First-principles data

At the DFT (LDA) level, Mg2AsO5 (Pnnm) (-3% uniaxial strain parallel to [010]) (remark: doubtful) shows a density of states N(E) averaged over approximately EF ± 0.4 eV of 0.485 states/eV per atom.

According to MACE-MPA-0 (machine-learned potential), FePtPdNi (Pmmm) (+2% uniaxial strain parallel to [010]) has an energy relative to the unstrained structure of 2.793 meV atom⁻¹ and an axial stress under uniaxial loading (tensile positive) of 3.344 GPa.

According to PET-OMat-S+D3(BJ) (machine-learned potential), Ga4Se3S (P3m1) has a modulus of rigidity (Hill average) of 18.85 GPa, a VRH Young's modulus of 47.28 GPa, a C11 of 95.20 GPa, a C12 of 27.03 GPa, a C13 of 8.95 GPa and a C33 of 40.22 GPa.

At the DFT-PBEsol level, a nanosheet of TaSnSe4 shows an E_vac − EF of 5.37 eV.

At the DFT-PBE level, NbRuMo2 (Fm-3m) (remark: doubtful) shows an average band velocity magnitude at EF of 3.059 10⁵ m/s.

At the DFT-PBE level, 4H-SiC (P63mc) shows a computed smallest direct gap of 3.360 eV. Experiment gives SiC (3C, F-43m) a smallest direct gap of 5.8 eV (X5v-X1c critical point transition, assigned with band calculation, reflectivity).

At the DFT-PBEsol level, BaCaTi2O6 (P4/mmm) (shear strain of +2.25% between the [110] and [001] directions) shows a CBM effective mass of 0.55 mₑ.

According to PBE+D3(BJ), AlBr3 (C2/m) has a mean bond length between the Al site and its 6 nearest neighbours of 2.509 angstrom.

At the DFT-PBEsol level, Cs2HgS2O6 (R-3m) shows a frequency of the lowest Γ-point optical mode (negative values denote imaginary frequencies) of 62.11 cm⁻¹.

According to DFT-PBEsol, sphalerite (ZnS) (under 6 GPa) has a static dielectric constant ε0 of 8.3. Measurements on ZnS (sphalerite, F-43m) at ambient pressure find a static permittivity of 8.3 (mineral).

At the rev-vdW-DF2 level, Sc2O3 (C2/m) shows a hole effective mass (harmonic mean over directions) of 2.439 mₑ.

According to PET-OMat-S (machine-learned potential), Sn4Hf3GeN8 (Pm) (+1% biaxial strain in the (100) plane) has an energy relative to the unstrained structure of 1.173 meV atom⁻¹ and a mean in-plane stress (negative in compression) of 1.090 GPa.

At the DFT-PBE level, PbGe7 (Amm2) shows a density ρ of 5.657 g/cm^3, a mean nearest-neighbour distance of 2.536 angstrom, a cell parameter a of 4.186 angstrom, a unit-cell parameter b of 8.385 angstrom, a c lattice constant of 11.97 angstrom and a mean bond length between the Pb site and its 4 nearest neighbours of 2.696 angstrom.

According to DFT-PBE, Ti2ZrMoSi4 (Pm) (+3.6% [100] uniaxial strain, lateral dimensions fixed) has a density of states N(E) averaged over approximately EF ± 0.2 eV of 0.570 states/eV per atom, an energy relative to the unstrained structure of 17.03 meV atom⁻¹ and an axial stress under uniaxial loading (tensile positive) of 9.543 GPa.

At the PET-MAD-S 1.6 (machine-learned potential) level, cubic ScB12 (biaxial ε∥ = -1.5%, (110) plane) shows an atomic volume of 7.6 Å3/atom. Measurements on unstrained ScB12 (Fm-3m) find a volume of 7.80 Å³/atom (diffraction).

At the DFT-r2SCAN level, Li2Sn2C3 (R3m) (+1.6% (0001) biaxial strain, out-of-plane dimension fixed) shows a density of states N(E) averaged over approximately EF ± 0.2 eV of 0.332 states/eV per atom.